Simulation summary

r2SCAN run on tetragonal IrAlO₄ [I4₁md] (remark: doubtful) finished: resistivity from phonons at 300 K (in the basal plane) = 26.75 μΩ cm, resistivity from phonons at 300 K (along c) = 60.45 μΩ cm, electron-phonon coupling constant λ = 0.128, electrons' mean free path at 300 K = 11.76 nm
r2SCAN run on HfTa3C2As2 [P3m1] finished: resistivity from phonons at 300 K (in the basal plane) = 21.75 μΩ cm, resistivity from phonons at 300 K (along c) = 19.70 μΩ cm, electron-phonon coupling constant λ = 0.346, electrons' mean free path at 300 K = 9.337 nm
r2SCAN run on tetragonal SrRu₂GeAs [I4mm] finished: resistivity from phonons at 300 K (in the basal plane) = 29.70 μΩ cm, resistivity from phonons at 300 K (along c) = 18.73 μΩ cm, electron-phonon coupling constant λ = 0.304, electrons' mean free path at 300 K = 7.352 nm
r2SCAN run on trigonal Sc₃LaAl₈ [P3m1] finished: resistivity from phonons at 300 K (in the basal plane) = 32.88 μΩ cm, resistivity from phonons at 300 K (along c) = 30.12 μΩ cm, electron-phonon coupling constant λ = 0.335, electrons' mean free path at 300 K = 6.290 nm
PBEsol run on Cu2AuIn2 [P3m1], on the lattice of Ni2AuIn2 finished: resistivity from phonons at 300 K (in the basal plane) = 5.566 μΩ cm, resistivity from phonons at 300 K (along c) = 9.029 μΩ cm, electron-phonon coupling constant λ = 0.265, electrons' mean free path at 300 K = 18.49 nm
PBEsol run on Sc2O [I41/amd] finished: resistivity from phonons at 300 K (in the basal plane) = 60.73 μΩ cm, resistivity from phonons at 300 K (along c) = 45.99 μΩ cm, electron-phonon coupling constant λ = 0.370, electrons' mean free path at 300 K = 3.250 nm
r2SCAN run on tetragonal InAu₅Al [P4/mmm] finished: resistivity from phonons at 300 K (in the basal plane) = 12.92 μΩ cm, resistivity from phonons at 300 K (along c) = 11.94 μΩ cm, electron-phonon coupling constant λ = 0.592, electrons' mean free path at 300 K = 8.636 nm
r2SCAN run on hexagonal TiMoCAs [P6₃mc] finished: resistivity from phonons at 300 K (in the basal plane) = 39.40 μΩ cm, resistivity from phonons at 300 K (along c) = 31.91 μΩ cm, electron-phonon coupling constant λ = 0.676, electrons' mean free path at 300 K = 3.463 nm
r2SCAN run on tetragonal AuCu₆Zn [P4/mmm], same cell size and shape as NiCu₆Zn finished: resistivity from phonons at 300 K (in the basal plane) = 2.961 μΩ cm, resistivity from phonons at 300 K (along c) = 2.601 μΩ cm, electron-phonon coupling constant λ = 0.155, electrons' mean free path at 300 K = 29.81 nm
r2SCAN run on hexagonal Sc₂InN [P6₃/mmc] finished: resistivity from phonons at 300 K (in the basal plane) = 16.06 μΩ cm, resistivity from phonons at 300 K (along c) = 79.25 μΩ cm, electron-phonon coupling constant λ = 0.340, electrons' mean free path at 300 K = 6.532 nm
r2SCAN run on tetragonal TiRu₄Zn₂Ge [P4/mmm] finished: resistivity from phonons at 300 K (in the basal plane) = 18.32 μΩ cm, resistivity from phonons at 300 K (along c) = 21.63 μΩ cm, electron-phonon coupling constant λ = 0.409, electrons' mean free path at 300 K = 4.544 nm
r2SCAN run on hexagonal close-packed titanium, uniaxial strain ε = +1% along [0001] finished: resistivity from phonons at 300 K (in the basal plane) = 45.59 μΩ cm, resistivity from phonons at 300 K (along c) = 43.73 μΩ cm, electron-phonon coupling constant λ = 0.523, electrons' mean free path at 300 K = 3.006 nm [measured: unstrained Ti (P63/mmc): resistivity = 45.35 μΩ cm (single crystal, in the basal plane, 273 K), electron–phonon coupling constant = 0.38 (empirical, from tunnelling, Tc and specific heat); unstrained Ti (hexagonal, P63/mmc): resistivity = 48 μΩ cm (single crystal, along c, 298 K)]